Calculated properties

- Nb2MnFeIr2Al2 [P-4m2], +0.75% biaxial strain in the (001) plane: MS1 volume 14 Å³ per atom
- TiPt2CoGe2 [P-6m2]: GGA-PBEsol volume 14 Å³ per atom
- AuScO2 [R-3m], cell parameters taken from AgScO2: evGW@r2SCAN computed band gap 3.5 eV
- ScTe [P63/mmc], -1% biaxial strain in the (0001) plane: r²SCAN lattice constant a 4.090 Å, lattice constant c 13.90 Å, density 5.693 g/cm³, mean distance to the nearest neighbour 2.912 Å, shortest distance from Sc to its first shell of neighbours 2.892 Å, longest distance from Sc to its first shell of neighbours 2.972 Å [observed: unstrained ScTe (P63/mmc): a = 4.097, c = 13.602 Å (293 K, diffraction); unstrained ScTe (hexagonal, P63/mmc): density 5.65 g/cm³ (298 K)]
- SiGe [P-6m2]: TASK computed band gap 1.0 eV [observed: Si0.5Ge0.5 (alloy, amorphous): optical gap 1.43 eV (film, hydrogenated a-Si,Ge:H, about 50 at.% Ge, magnetron sputtered, Tauc plot)]
- Nb3TiGe2Sn2 [P3m1]: r²SCAN formation energy -0.2 eV per atom
- W2VSe4Te2 [P3m1], -3% biaxial strain parallel to (0001): GGA-PBEsol density of states within about 0.2 eV of the Fermi level 0.245 states/eV per atom, spin polarisation near the Fermi level -35.32 %, largest spin moment on one atom 0.889 μB
- Li5Ir6Al [Immm]: GGA-PBEsol density of states within about 0.4 eV of the Fermi level 0.855 states/eV per atom
- rhombohedral LaFeO3 [R-3c], -2% uniaxial strain along [11-20]: HSE (remark: doubtful) computed band gap 1.9 eV
- In4PAsSb2 [Amm2], external pressure of 1 GPa: HSE volume 30 Å³ per atom
- K2CuAgHf2Te6 [Amm2]: GGA-PBEsol formation energy -0.7 eV per atom
- L10 NiFe, ε_[100] = +1.5%, uniaxial: GGA-PBEsol (remark: not the ground state) lattice constant c 3.488 Å, density 8.903 g/cm³, mean distance to the nearest neighbour 2.457 Å, shortest distance from Fe to its first shell of neighbours 2.457 Å, longest distance from Fe to its first shell of neighbours 2.492 Å, mean transverse strain -0.385 % [observed: unstrained NiFe (tetrataenite, P4/mmm): a = 2.533, c = 3.582 Å (X-ray diffraction), density 8.275 g/cm³ (calculated from cell)]
- Co2NiRuAl4 [Pmm2]: HISS computed band gap 0.0 eV
- Ti3Rh2Cu2Al [Pmm2], +2.4% biaxial strain parallel to (001): BLYP reflectance at 589 nm 55.70 %, refractive index at 589 nm 3.326, extinction coefficient at 589 nm 3.364, refractive index at 193 nm 1.001, extinction coefficient at 193 nm 2.184
- Sr2UZnO6 [Fm-3m]: r²SCAN shear modulus (Hill average) 50.90 GPa, Young's modulus (Hill average) 135.1 GPa, elastic constant C11 199.2 GPa, elastic constant C12 95.32 GPa, elastic constant C44 50.23 GPa
- Zr2NbB6 [R-3m]: RPA@r2SCAN formation energy -1.0 eV per atom
- FeRh2Ga3 [P4/mmm]: DFT-LDA density of states within about 0.2 eV of the Fermi level 0.428 states/eV per atom
- LiBa4Nb3O12 [Im-3m]: DD-r2SCANH onset of strong absorption (10 per μm) 4.872 eV, reflectance at 589 nm 13.09 %, refractive index at 589 nm 2.134, extinction coefficient at 589 nm 0.000, refractive index at 193 nm 2.437, extinction coefficient at 193 nm 0.689
- YCu2AlGa [I4mm], external pressure of 20 GPa: GGA-PBEsol volume 15 Å³ per atom
- Ge4Se3Te, two-dimensional (2D) nanosheet: DFT-LDA ionization potential 4.4 eV
- Ir4Pt6Ni2CuAu3 [P1], external pressure of 6 GPa: r²SCAN lattice constant a 4.705 Å, lattice constant b 5.453 Å, lattice constant c 9.854 Å, density 19.63 g/cm³, mean distance to the nearest neighbour 2.624 Å, shortest distance from Pt to its first shell of neighbours 2.607 Å
- SrWF6 [C2/m]: r²SCAN (remark: doubtful: it relaxed to a cell whose proportions differ from the given one's by over 8%) mean electron effective mass 8.68 electron masses
- Pb2Cd2S3Te [Amm2]: HSE lattice constant a 4.391 Å, lattice constant b 9.663 Å, lattice constant c 11.62 Å, density 5.814 g/cm³, mean distance to the nearest neighbour 2.685 Å
- Ge3NbO8 [Cmmm]: r²SCAN volume 10 Å³ per atom
- Ba3Sr3Pb2SbGe3 [C2]: r²SCAN elastic Debye temperature 193.3 K
- LuNi5 [P6/mmm]: GGA-PBEsol density of states within about 0.2 eV of the Fermi level 1.077 states/eV per atom, spin polarisation near the Fermi level -17.16 %, largest spin moment on one atom 0.351 μB
- NbSn2SSe5 [P3m1]: HSE06+D3(BJ) density of states within about 0.2 eV of the Fermi level 0.199 states/eV per atom
- Ga4AlP2As3 [Imm2], under biaxial strain of +2.4% in the (010) plane, other dimensions fixed: GGA-PBEsol hole mass (harmonic mean over directions) 0.127 m_e, median energy of the optical transitions 3.952 eV, energy relative to the unstrained cell 13.30 meV/atom, mean in-plane stress, positive in tension 4.027 GPa
- MgSc2CSn [P4/mmm]: BLYP elastic constant C33 159.4 GPa, elastic constant C44 70.46 GPa, Poisson's ratio (Hill average) 0.179, longitudinal speed of sound in a polycrystal 6.466 km/s, transverse speed of sound in a polycrystal 4.042 km/s, elastic Debye temperature 497.3 K
- V3Mo13 [Amm2]: PET-MAD-S 1.6 (machine-learned potential) volume 15 Å³ per atom
- Ta5WTi4 [P4/mmm], at 3 GPa: r2SCAN+rVV10 volume 17 Å³ per atom
- FeGe2 (iron digermanide) [I4/mcm]: GGA-PBEsol lattice constant a 5.808 Å, lattice constant c 4.881 Å, density 8.114 g/cm³, mean distance to the nearest neighbour 2.486 Å [observed: a = 5.9, c = 4.94 Å (tetragonal), density 7.7 g/cm³ (tetragonal)]